compound & space group & case & experiment & theory & result \\
\hline
3R beta-CuCNS & - & - & CuCNS (Pbca): volume 16.53 Å³/atom (diffraction) & r2SCAN & volume 16.9 Å^3/atom \\
MnIrO4 & P21 & on the lattice of MnCoO4 & - & vdW-DF-cx & net spin moment 0.38 μB per atom \\